Computed values

According to PBEsol, Al4Cu4NiCo (Cm) (+0.5% uniaxial strain parallel to [001]) has a calculated bandgap of 0.00 eV.
According to LDA, ScSb5Te9 (P3m1) (remark: doubtful: the gap is so narrow that the bands may be inverted) has a hole effective mass mh* harmonically averaged over directions of 0.222 m0.
At the PET-OMAD-S (machine-learned potential) level, SnAl2ZnLa (I4mm) shows a mean atomic volume of 21.4 A^3/atom.
According to r2SCAN, Y3Ga7 (Cmmm) has a mean density of states in a window of roughly ±0.2 eV centred on EF of 0.395 states/eV per atom.
At the PET-OMat-S (machine-learned potential) level, HgZn3SeTe3 (Amm2) shows a mean atomic volume of 29.8 A^3/atom.
At the HSE06+D3 level, Pb2CdMgO4 (Pmm2) (remark: doubtful: it relaxed to a cell whose proportions differ from the given one's by over 8%) shows a calculated bandgap of 2.19 eV.
At the PBEsol level, Pd6MnTa (P4/mmm) (at 10 GPa) shows a calculated bandgap of 0.00 eV.
At the PET-MAD-S 1.6 (machine-learned potential) level, SrPtZnAs2 (I-4m2) shows an arithmetic mean of the Voigt and Reuss shear moduli of 12.42 GPa, a Young's modulus (Voigt–Reuss–Hill average) of 34.78 GPa, an elastic stiffness coefficient c11 of 116.2 GPa, an elastic stiffness coefficient c12 of 35.20 GPa, an elastic stiffness coefficient c13 of 52.68 GPa and an elastic stiffness coefficient c33 of 53.62 GPa.
According to r2SCAN, TaSrNO2 (Pmc21) (-2% uniaxial strain parallel to [010]) has a me* of 0.62 m0.
At the PBEsol level, TiLu3O (P4/mmm) (fixed Gd3TiO cell) (remark: doubtful) shows a net magnetic moment μ of 0.44 Bohr magnetons per atom.
According to PET-OMat-S (machine-learned potential), PbCuHf (P63/mmc) has an arithmetic mean of the Voigt and Reuss shear moduli of 36.79 GPa, a Young's modulus (Voigt–Reuss–Hill average) of 98.40 GPa, an elastic stiffness coefficient c11 of 140.0 GPa, an elastic stiffness coefficient c12 of 90.07 GPa, an elastic stiffness coefficient c13 of 75.51 GPa and an elastic stiffness coefficient c33 of 145.2 GPa.
At the r2SCAN level, AlGaIn4P6 (Cm) shows an average nearest-neighbor distance at the 4-coordinate P site of 2.493 Å.
According to r2SCAN, Ba4O3 (R-3m) (at 1 GPa) has a mean atomic volume of 25.6 A^3/atom.
According to r2SCAN+rVV10, Cr3AgSe8 (C2/m) (spins alternating (010) planes) (remark: doubtful: it includes the strain energy of another functional's geometry) has an energy relative to the FM-initialized state of 44.46 meV per Cr atom.
At the r2SCAN level, Rh5Ni3Nb4 (Pm) shows an E_form of -0.26 eV per atom.
At the HSE06 level, Al3Ga2Sb5 (Cm) shows an average nearest-neighbor distance at the 4-coordinate Sb site of 2.667 Å.
As measured, AgInSe2 (I-42d) has a highest zone-centre phonon of 219 cm⁻¹ (single crystal, polarised far-infrared reflectivity at room temperature). At the LDA level, AgInSe2 (P3m1) (remark: without LO-TO splitting) shows a highest phonon wavenumber at q = 0 (without LO–TO splitting) of 220 cm^-1.
At the LDA level, MoSeTe (P-1) shows a mean density of states in a window of roughly ±0.4 eV centred on EF of 0.361 states/eV per atom.
At the PBEsol+D3(BJ)-ATM level, Ag4Mo (I4/mmm) (fixed MoPt4 cell) (remark: doubtful) shows a mean density of states in a window of roughly ±0.2 eV centred on EF of 0.397 states/eV per atom.
According to LDA, ilmenite-type CuVO3 (R-3) (+1.5% uniaxial strain along [0001]) has a calculated bandgap of 0.67 eV.
According to PBEsol, RbKPb2As2 (P3m1) has a bulk elastic modulus of 23 GPa.
According to SevenNet-l3i5 (machine-learned potential), Mo2WIn3O12 (C2/m) has a bulk elastic modulus of 172 GPa.
Measurements on BaS (Fm-3m) find a band gap of 3.81 eV (an indirect gap, at an unstated temperature). According to GW (G₀W₀@HSE06), B1 BaS has a calculated bandgap of 3.89 eV.
At the rVV10 level, C4H5N3O2 (P1) (at 6 GPa) shows a calculated bandgap of 1.58 eV.